Simulation summary

Q: What does r²SCAN+rVV10 give for CsSnBi [Imm2]?
A: The E_f is -0.39 eV per atom.

Q: What does PBE give for RbTaF₆ (rubidium tantalum fluoride) [P6₃/mmc]?
A: The E_f is -3.28 eV per atom.

Q: What does PBEsol give for TlAuSe (thallium gold selenide) [Cmcm]?
A: The E_f is -0.15 eV per atom.

Q: What does PBE give for HoRu₂Ge₂ (holmium ruthenium germanide) [I4/mmm]?
A: The E_f is -0.62 eV per atom.

Q: What does r2SCAN give for L21 InAu₂Y?
A: The E_f is -0.77 eV per atom.

Q: What does r2SCAN give for intermetallic Rh₂Cd₂Tl [P4/mmm]?
A: The E_f is -0.10 eV per atom.

Task: estimate the r2SCAN result for K2GdAlTe4 [I-42m].
Answer: E_f -1.20 eV per atom

Q: What does r2SCAN give for intermetallic Na₂HgSn [F4̄3m]?
A: The E_f is -0.26 eV per atom.

Q: What does r2SCAN give for intermetallic Fe₂CuBe₃ [C2/m]?
A: The E_f is -0.03 eV per atom.

Q: What does r2SCAN give for MnP (manganese phosphide) [P6₃/mmc]?
A: The E_f is -0.56 eV per atom.
Measurements on MnP (Pnma) find a formation enthalpy of -96.3 kJ/mol (powder).

Task: estimate the r²SCAN+U result for K₂WReO₆ (potassium tungsten rhenium oxide) [Fm3̄m].
Answer: E_f -2.12 eV per atom

Q: What does r²SCAN+U+rVV10 give for HgFeI₄ (mercury iron iodide) [I222]?
A: The E_f is -0.36 eV per atom.

Task: estimate the r2SCAN result for Na₂C₂ (sodium carbide) [Cmce].
Answer: E_f 0.12 eV per atom
When Na2C2 (I41/acd) is measured, the formation enthalpy is 17.16 kJ/mol (298 K).

Task: estimate the r2SCAN result for tetragonal perovskite MnCaO₃.
Answer: E_f -2.61 eV per atom
As measured, MnCaO3 (Pnma) has a formation enthalpy of -1238 kJ/mol (powder).

Task: estimate the r2SCAN result for cubic RuBaO₃.
Answer: E_f -2.02 eV per atom

Task: estimate the r2SCAN result for OsV₂O₆ (osmium vanadium oxide) [P2₁].
Answer: E_f -2.12 eV per atom

Q: What does PBE give for KGdTe₂ (potassium gadolinium telluride) [R3̄m]?
A: The E_f is -1.42 eV per atom.

Task: estimate the r²SCAN+D4 result for SbF₅ [Cc].
Answer: E_f -2.42 eV per atom

Task: estimate the r²SCAN+rVV10 result for RbScTiO₄ (rubidium scandium titanium oxide) [P2₁/m].
Answer: E_f -3.25 eV per atom

Task: estimate the r2SCAN result for intermetallic K₆Tl₂Pb₇ [P1].
Answer: E_f -0.27 eV per atom

Task: estimate the r2SCAN result for La2EuS4 [I-42d].
Answer: E_f -2.51 eV per atom

Task: estimate the HSE06 result for BaCdS₂O₈ [P321].
Answer: E_f -1.89 eV per atom

Q: What does HSEsol give for Sc2BrCl2 [C2/m]?
A: The E_f is -1.83 eV per atom.

Q: What does r2SCAN give for CsHfTaO₅ (cesium hafnium tantalum oxide) [C2/m]?
A: The E_f is -3.18 eV per atom.

Task: estimate the r²SCAN+rVV10 result for NbCI [Pmmn].
Answer: E_f -0.31 eV per atom

Q: What does r2SCAN give for LiIrTe₂ (lithium iridium telluride) [P3̄m1]?
A: The E_f is -0.60 eV per atom.

Task: estimate the PBE result for U3Pt3Sn4 [I-43d].
Answer: E_f -0.46 eV per atom

Task: estimate the PBE result for Rb₂SrCaF₆ (rubidium strontium calcium fluoride) [Fm3̄m].
Answer: E_f -3.41 eV per atom

Q: What does r2SCAN give for LiPrPb6 [P63/mmc]?
A: The E_f is -0.30 eV per atom.

Q: What does r2SCAN give for Pa₂Ru₃Os₃B₄ (protactinium ruthenium osmium boride) [P6/mmm]?
A: The E_f is -0.53 eV per atom.

Q: What does r²SCAN+U give for Rb₃Ni₂F₈ (rubidium nickel fluoride) [Pmma]?
A: The E_f is -2.58 eV per atom.

Q: What does r2SCAN give for Fe₆Ga₃As (iron gallium arsenide) [P6̄m2]?
A: The E_f is -0.02 eV per atom.